First-principles data

Calculations on an As atom occupying a Ge lattice site in ordered Ge₀.₁₂₅Si₀.₈₇₅ (space group Amm2, No. 38) (1 in 4) with DFT (PBEsol) (remark: doubtful) yield a substitution energy of 0.26 eV.
With DFT (PBE), we obtain for the neutral H vacancy in LuSH (space group P4/nmm, No. 129) (24-atom cell, from the pure elements) a formation energy of 1.12 eV.
With DFT (PBE), we obtain for nickel ruthenium silicide (NiRu₃Si₈) (space group Pm3̄m, No. 221) a formation energy of -0.30 eV/atom.
Calculations on the (110) surface plane of Li-Pd-Cu compound LiPd₂Cu (space group Fm3̄m, No. 225) (10.6 Å film) with r2SCAN meta-GGA (remark: doubtful) yield a density of states within about 0.2 eV of the Fermi level of 0.462 states/eV per atom.
Calculations on N substituting for O (next to 2 Mg) in Mg2CdZnS2O2 (space group Pm) (25% N) with r2SCAN meta-GGA yield a net spin moment of the cell of 1 μB.
Calculations on ordered In₀.₅Al₀.₅Sb (space group Pmn2₁, No. 31) with MS2 (remark: doubtful: it includes the strain energy of another functional's geometry) yield a formation energy of -0.15 eV/atom.
With PBE+rVV10L, we obtain for the (100) surface plane of cubic GeTe (6.0 Å film) a calculated band gap of 0.57 eV. In experiments on bulk GeTe (distorted rock salt, R3m), the band gap is 0.6 eV.
With DFT (PBE), we obtain for neutral interstitial Ti in TiSiC₂ (space group R3m, No. 160) (28-atom cell) a largest shift of a host atom of 0.673 Å.
With HSE06@PBE, we obtain for the (112̄0) surface plane of sodium indium sulfide (NaInS₂) (space group R3̄m, No. 166) (5.7 Å film) an ionization potential of 5.63 eV.
With DFT (PBE), we obtain for a neutral As-on-Al antisite (next to 4 As) in ordered AlP₀.₂₅As₀.₇₅ (space group Pmm2, No. 25) (32-atom cell, from the pure elements) a formation energy of 2.25 eV.
Calculations on Bi₃SbS₂Te₄ (space group Cm, No. 8) with PET-OMat-S (machine-learned potential) (remark: doubtful: it relaxed to a cell whose proportions differ from the given one's by over 8%) yield a shear modulus (Hill average) of 6.11 GPa and a Young's modulus (Hill average) of 15.61 GPa.
Calculations on the (001) surface of Hf2NbN3 (space group Immm) (9.5 Å film) with DFT (PBEsol) yield a surface energy of 2.98 J/m2.
With r2SCAN meta-GGA, we obtain for the neutral Ti vacancy in ordered Hf₀.₈Ti₀.₂C (space group R3̄m, No. 166) (40-atom cell) a density of states within about 0.4 eV of the Fermi level of 0.236 states/eV per atom.
Calculations on the (112̄0) surface plane of lanthanum yttrium oxide (LaYO₃) (space group P3m1, No. 156) (5.7 Å film) with DFT (PBEsol) yield an electron affinity of 1.32 eV.
With DFT (PBE), we obtain for a sheet of PbSnSe2 (remark: doubtful) an ionization potential of 4.21 eV.
Calculations on yttrium titanium cadmium silicide (YTiCdSi₂) (space group P3m1, No. 156) with PET-OMat-S (machine-learned potential) yield an energy of mixing from YTi2Si2 and YCd2Si2 in the P-3m1 structure of -31.56 meV/atom.
With r2SCAN+rVV10, we obtain for the (100) surface of HgTe (space group I-4m2) (5.9 Å film) (remark: doubtful: it includes the strain energy of another functional's geometry) a surface energy of 0.23 J/m2.
With DFT (PBEsol), we obtain for a Sb atom occupying a Si lattice site (site 2 of 2) in ordered Ge₀.₈₇₅Si₀.₁₂₅ (space group P3m1, No. 156) (1 in 6) a lattice constant a of 4.017 Å, a lattice constant c of 26.26 Å, a mean distance from the doped site to its 4 nearest neighbours of 2.651 Å and a change in volume per atom of 1.843 %.
With optB88-vdW, we obtain for a Cu atom occupying a Mn lattice site in manganese iron nickel boride (MnFe₂NiB₂) (space group Fmm2, No. 42) (1 in 6) a density of states within about 0.4 eV of the Fermi level of 0.745 states/eV per atom, a spin polarisation near the Fermi level of 1.91 %, a net spin moment of the cell of 30.11 μB and a largest spin moment on one atom of 2.084 μB.
Calculations on Sn₃PtS₃Se₃Te₂ (space group Pm, No. 6) with DFT (PBEsol) yield a formation energy of -0.31 eV/atom.
With DFT (PBEsol), we obtain for the (100) surface plane of Co-Fe compound CoFe (space group Cmmm, No. 65) (6.9 Å film) a magnetic moment of 2.26 μB/atom.
Calculations on CaCu5-type LaNi₅ with PET-OMat-S (machine-learned potential) yield a volume of 14.2 Å³/atom. Experiment gives LaNi5 (P6/mmm) a volume of 14.42 Å³/atom (diffraction).
With DFT (PBEsol), we obtain for the neutral H interstitial in strontium zinc antimonide (SrZn₂Sb₂) (space group P3̄m1, No. 164) (30-atom cell, from the pure elements) a formation energy of 1.13 eV.
Calculations on the (0001) surface plane of W-Co-Al compound WCoAl (space group P3₁12, No. 151) (6.4 Å film) with r2SCAN meta-GGA yield a density of states within about 0.2 eV of the Fermi level of 0.514 states/eV per atom.
Calculations on the (100) surface plane of beta-NaFeO2-type MgSiN₂ (13.2 Å film) with AM05 yield an electron affinity of 2.26 eV.
With optB88-vdW, we obtain for a neutral Ti-on-Hf antisite (site 3 of 4) in Hf₄TiC₂N₃ (space group Cm, No. 8) (30-atom cell, from the pure elements) (remark: doubtful: it includes the strain energy of another functional's geometry) a formation energy of 0.19 eV.
With LAK, we obtain for a Ga atom occupying a Si lattice site (3-fold site) in Si₂CGe (space group P6₃mc, No. 186) (6.25% Ga) a density of states within about 0.4 eV of the Fermi level of 0.115 states/eV per atom.
With r2SCAN+rVV10, we obtain for ordered W₀.₅Mo₀.₅S₁.₅Se₀.₅ (space group P3m1, No. 156) a calculated widest gap near the Fermi level of 0.977 eV and a calculated gap between filled and empty levels of 0.977 eV.
Calculations on a sheet of GeAs with r2SCAN meta-GGA yield an ionization potential of 5.52 eV.
With DFT (PBE), we obtain for NiAl (space group P213) a volume of 12.4 Å³/atom. As measured, NiAl (Pm-3m) has a volume of 11.96 Å³/atom (diffraction).
With DFT (PBEsol), we obtain for the (001) surface of InVO3 (space group Pnma) (7.8 Å film) a magnetic moment of 0.27 μB/atom.
With PBE+D3(BJ), we obtain for the (100) surface plane of Ag-Cu-Sn compound AgCu₂Sn (space group P2₁/m, No. 11) (10.0 Å film) a density of states within about 0.2 eV of the Fermi level of 0.349 states/eV per atom.